Computed values

When CrAg5 (Cmmm) is calculated with DFT (PBEsol), the V/N is 16.5 Å3/atom.
When Sb3AlN3P (P3m1) is calculated with MACE-MPA-0 (machine-learned potential) (remark: doubtful: it relaxed to a cell whose proportions differ from the given one's by over 8%), the V/N is 22.1 Å3/atom.
We ran PET-OMat-S+D3(BJ) (machine-learned potential) on Na2AgCl3 (Immm) (biaxially strained by -2% in the (001) plane) and found that its V/N is 20.9 Å3/atom.
When 2H-SiC (ε_[0001] = -4.5%, uniaxial) is calculated with SevenNet-0 (machine-learned potential), the V/N is 10.2 Å3/atom. Experimentally, unstrained SiC (P63mc) has a volume of 10.34 Å³/atom (diffraction).
When B2 RuAl (Pm-3m) (+0.75% biaxial strain in the (110) plane) is calculated with DFT-LDA, the V/N is 13.1 Å3/atom. In experiments on unstrained RuAl (Pm-3m), the volume is 13.39 Å³/atom (diffraction).
We ran Stillinger-Weber (force field) on Hg3SeTe2 (I-4m2) (ε_[100] = -1.5%, uniaxial) and found that its V/N is 31.6 Å3/atom.
We ran PET-OMat-S (machine-learned potential) on Rb2AuI (P4/mmm) and found that its V/N is 41.5 Å3/atom.
When Zr2Pd2LiAg (Amm2) is calculated with BEEF-vdW, the V/N is 18.2 Å3/atom.